gadolinium oxychloride [R-3m] by r2SCAN+rVV10 => volume per atom 19.9 Å^3/atom
CuGaCl4 [P-42c] by r2SCAN => volume per atom 51.9 Å^3/atom
thorium disulfide [Fm-3m] by r2SCAN+rVV10 => volume per atom 24.6 Å^3/atom [measured: ThS2 (Pnma): volume = 22.25 Å³/atom (diffraction)]
ThSiSe [I4/mmm] by r2SCAN+rVV10 => volume per atom 23.4 Å^3/atom